Calculated properties

1. Mg-Fe-Pt compound MgFePt2 (P4/mmm): BEEF-vdW computed E_gap 0.0 eV
2. scandium vanadate (Cmcm): r²SCAN0 computed E_gap 5.6 eV; vs experiment: ScVO4 (I41/amd): optical gap 3.49 eV (77 K, lowest band of the luminescence excitation spectrum)
3. Sc-Li-Ga compound ScLiGa2 (R-3m): hybrid DFT (HSE06) computed E_gap 0.0 eV
4. Cu2ZnSiSe2Te2 (Fmm2): hybrid DFT (HSE06) computed E_gap 0.9 eV